First-principles data

We ran HISS on SnFe3Ge2 in P6/mmm and found that its magnetic moment is 1.34 μB/atom.
When Au3BiSb2Sn6 in C2/m, monoclinic is calculated with r2SCAN+SOC, the density of states within about 0.4 eV of the Fermi energy is 0.433 states/eV per atom.
We ran PBEsol on Ag2CdSe3SiTe in Cm, monoclinic (-1.5% isotropic strain within the (100) plane) and found that its E_strain is 2.440 meV per atom and its average of the two in-plane principal stresses (tension taken as positive) is -0.978 GPa.
When Li3SbTe4 in I-42m, tetragonal is calculated with r²SCAN, the volumetric mass density is 4.179 g/cc, the mean nearest-neighbor separation is 2.746 Å, the unit-cell edge length a is 6.514 Å, the unit-cell edge length c is 12.23 Å and the mean bond length between the Li site and its 4 nearest neighbours is 2.773 Å.
When BeCdHg3Te5 in P1, triclinic is calculated with r²SCAN, the volume per atom is 32.3 A^3/atom.
We ran r²SCAN on Ba2Sr2Ti2Te3Se5 in P1 and found that its ω_max(Γ) of the simulation cell is 369.5 cm-1.
We ran PBEsol+D3(BJ)+U on MgO2Zn in Cmmm, orthorhombic (+1% isotropic strain within the (001) plane) and found that its E_strain is 0.759 meV per atom and its average of the two in-plane principal stresses (tension taken as positive) is 1.322 GPa.
We ran PET-OMat-S (machine-learned potential) on Ag2B in P6_3/mmc, hexagonal and found that its lowest optical-branch frequency at the BZ center (negative for an imaginary mode) is 52.05 cm-1.
We ran HSE06 on Al4PAsSb2 in R3m (+3.6% shear strain between [1-100] and [11-20]) (remark: without LO-TO splitting) and found that its top zone-centre optical mode is 428 cm-1.
When In3P2As in P-3m1 (+1% uniaxial strain along [0001], other dimensions held) is calculated with MS-B86bl, the computed band gap Eg is 0.00 eV.
When spinel GeMg2O4 (ε_[001] = +3%, uniaxial) is calculated with HSE06, the volume per atom is 10.2 A^3/atom. In experiments on unstrained GeMg2O4 (Fd-3m), the volume is 10.01 Å³/atom (diffraction).
When KLi2PS4 in I-42m (on the lattice of KLi2AsS4) is calculated with SevenNet-0 (machine-learned potential), the lowest optical-branch frequency at the BZ center (negative for an imaginary mode) is 75.17 cm-1.
We ran PET-OMat-S+D3(BJ) (machine-learned potential) on Hg3Zn3Se4Te2 in Cm (remark: without LO-TO splitting) and found that its top zone-centre optical mode is 208 cm-1.
When ZrMo2AlN4 in P3m1 is calculated with PBEsol, the computed band gap Eg is 0.00 eV.
We ran MACE-MPA-0 (machine-learned potential) on Cd4S2SeTe in I-4m2, tetragonal and found that its volume per atom is 23.6 A^3/atom.
When 4H-CSi is calculated with GW (G0W0@HSE06), the computed band gap Eg is 3.43 eV. In the lab, it shows a band gap of 3.3 eV (4H).
We ran MACE-MPA-0 (machine-learned potential) on AsB5N2P2 in R3m, rhombohedral and found that its C44 is 109.1 GPa, its Poisson's ratio (Voigt–Reuss–Hill average) is 0.344, its Vickers hardness (empirical model) is 11.77 GPa, its polycrystalline longitudinal elastic wave velocity vl is 9.365 km s⁻¹, its speed of sound (shear waves, polycrystal) is 4.561 km s⁻¹ and its Debye temperature ΘD from the average sound velocity is 715.2 K.
We ran HSE06 on CoCu2Ni in P4/mmm, tetragonal and found that its magnetic moment is 0.83 μB/atom.
We ran PBEsol on NbPt2Ta in C2/m, monoclinic (+2.4% equibiaxial strain in (001), other strain components zero) and found that its density of states within about 0.2 eV of the Fermi energy is 0.860 states/eV per atom, its E_strain is 33.15 meV per atom and its average of the two in-plane principal stresses (tension taken as positive) is 12.95 GPa.
We ran PET-OMAD-S (machine-learned potential) on Ag3V2Zn in P4/mmm, tetragonal (remark: not the ground state) and found that its Voigt–Reuss–Hill shear modulus is 34.98 GPa, its polycrystalline Young's modulus (Hill) is 96.97 GPa, its C11 is 237.5 GPa, its C12 is 93.22 GPa, its C13 is 112.9 GPa and its C33 is 173.3 GPa.
When Al3As3In2P2 in Imm2, orthorhombic (pressurized to 4 GPa) is calculated with PBEsol, the lowest optical-branch frequency at the BZ center (negative for an imaginary mode) is 47.33 cm-1.
We ran SCAN on CdLiRbTe2 in I-4m2, tetragonal and found that its computed minimum direct band gap is 1.810 eV.
We ran PBEsol on Ga3Si2Sr3Zn in P-62m, hexagonal and found that its C33 is 94.90 GPa, its C44 is 41.40 GPa, its Poisson's ratio (Voigt–Reuss–Hill average) is 0.247, its polycrystalline longitudinal elastic wave velocity vl is 4.253 km s⁻¹, its speed of sound (shear waves, polycrystal) is 2.465 km s⁻¹ and its Debye temperature ΘD from the average sound velocity is 288.8 K.
We ran HSE06 on InN2Sc in R-3m, rhombohedral and found that its computed minimum direct band gap is 2.665 eV.
When HfN4Zr3 in Pm-3m, cubic is calculated with SOGGA, the Poisson's ratio (Voigt–Reuss–Hill average) is 0.250, the polycrystalline longitudinal elastic wave velocity vl is 7.450 km s⁻¹, the speed of sound (shear waves, polycrystal) is 4.301 km s⁻¹ and the Debye temperature ΘD from the average sound velocity is 627.9 K.
We ran HSE06 on Au3Nb2 in Immm, orthorhombic (remark: without LO-TO splitting) and found that its top zone-centre optical mode is 200 cm-1.
When AsCaGaO in P6_3mc, hexagonal is calculated with SevenNet-0 (machine-learned potential), the Voigt–Reuss–Hill shear modulus is 25.16 GPa, the polycrystalline Young's modulus (Hill) is 64.12 GPa, the C11 is 85.88 GPa, the C12 is 32.44 GPa, the C13 is 27.75 GPa and the C33 is 79.52 GPa.
We ran PBEsol on BaCaO4Sr2 in Cmmm, orthorhombic and found that its mean electronic dielectric constant ε∞ is 4.044 and its direction-averaged n(0) is 2.011.
We ran r2SCAN+SOC on TiSn3S6Te2 in P3m1 (-4.5% uniaxial strain along [11-20], other dimensions held) and found that its density of states within about 0.4 eV of the Fermi energy is 0.272 states/eV per atom.
When Co2CrTe4 in P-42m, tetragonal is calculated with r2SCAN+rVV10 (remark: not the ground state), the density of states within about 0.2 eV of the Fermi energy is 0.771 states/eV per atom, the degree of spin polarisation around EF is -1.78 % and the maximum local spin moment is 2.754 μB.
We ran PBEsol on Ba3Mg2P4Sr in Cm, monoclinic and found that its polycrystalline longitudinal elastic wave velocity vl is 4.470 km s⁻¹, its speed of sound (shear waves, polycrystal) is 2.595 km s⁻¹ and its Debye temperature ΘD from the average sound velocity is 280.2 K.
We ran HISS on BiTe2Tl in R3m, rhombohedral and found that its volume per atom is 35.6 A^3/atom.